Simulation summary

In the lab, unstrained Si3N4 (P63/m) shows a volume of 10.42 Å³/atom (diffraction). When β-trisilicon tetranitride ([0001] axis strained uniaxially by +1%) is calculated with GFN1-xTB (tight binding), the atomic volume is 11.4 A^3/atom.
When monoclinic Pb₂ZnSeS₂ in No. 15 is calculated with MACE-MPA-0 (machine-learned potential), the atomic volume is 25.5 A^3/atom.
When Al3GaN2As2 in Amm2 is calculated with r²SCAN, the atomic volume is 15.8 A^3/atom.
When Al2InP3 in P6322 (-3.6% biaxial strain in the (10-10) plane) is calculated with GFN1-xTB (tight binding), the atomic volume is 18.3 A^3/atom.
We ran MACE-MPA-0 (machine-learned potential) on monoclinic Y₃LuB₄ in No. 8 (+1.6% isotropic strain within the (001) plane) and found that its atomic volume is 18.6 A^3/atom.
When tetragonal SrNb₂Ir₂ in No. 139 is calculated with vdW-DF3-opt2, the atomic volume is 21.1 A^3/atom.
When trigonal ordered PdTe₀.₇₅Se₁.₂₅ in No. 156 is calculated with mBEEF, the atomic volume is 21.5 A^3/atom.
We ran SCAN on YAlN2 in P3m1 and found that its atomic volume is 14.2 A^3/atom.
When rhombohedral ordered Sn₀.₁₂₅Si₀.₈₇₅ in No. 146 is calculated with PET-OMAD-S (machine-learned potential), the atomic volume is 19.1 A^3/atom.
When gamma-titanium monoaluminide is calculated with DFT-LDA, the atomic volume is 15.3 A^3/atom.
When hexagonal HfNiAs in No. 194 is calculated with PET-OMat-S (machine-learned potential), the atomic volume is 15.8 A^3/atom.
We ran HSE on trigonal InGa₃P₂Sb₂ in No. 156 and found that its atomic volume is 25.9 A^3/atom.
When tetragonal CsAgZnTe₂ in No. 119 is calculated with PET-OMat-S+D3(BJ) (machine-learned potential), the atomic volume is 30.9 A^3/atom.
We ran r²SCAN on Al3PSb2 in Imm2 (+4.5% biaxial strain in the (001) plane) and found that its atomic volume is 27.3 A^3/atom.
When Ba2HfZrAu4Ga4 in Imm2 is calculated with BEEF-vdW, the atomic volume is 23.7 A^3/atom.
We ran GGA-PBEsol on trigonal NaLiZnS₂ in No. 156 and found that its atomic volume is 18.0 A^3/atom.
We ran GGA-PBEsol on tetragonal Hf₄CN in No. 119 and found that its atomic volume is 15.7 A^3/atom.
When CdSe (P63mc) is measured, the volume is 28.05 Å³/atom (diffraction). We ran Stillinger-Weber (force field) on CdSe in R3m and found that its atomic volume is 27.7 A^3/atom.
Measurements on Ba2ZrO4 (I4/mmm) at ambient pressure find a volume of 17.16 Å³/atom (diffraction). We ran GGA-PBEsol on Ruddlesden-Popper Ba₂ZrO₄ in No. 139 (under 3 GPa) and found that its atomic volume is 16.2 A^3/atom.
When monoclinic Y₄SbP₂Se in No. 10 is calculated with MACE-MPA-0 (machine-learned potential), the atomic volume is 24.8 A^3/atom.
We ran HSE on monoclinic Sr₂Ag₃In in No. 8 and found that its atomic volume is 27.5 A^3/atom.
We ran PET-OMat-S (machine-learned potential) on monoclinic Zn₂Ga₂Sn₂Sb₅P in No. 5 and found that its atomic volume is 30.3 A^3/atom.
When unstrained Cu2ZnSnS4 (I-4) is measured, the volume is 20.02 Å³/atom (293 K, diffraction). We ran GGA-PBEsol on Cu2ZnSnS4 in I-4 (+3.6% biaxial strain in the (001) plane) and found that its atomic volume is 19.9 A^3/atom.
When orthorhombic Al₃As₂Sb in No. 31 is calculated with PET-MAD-S 1.6 (machine-learned potential), the atomic volume is 25.0 A^3/atom.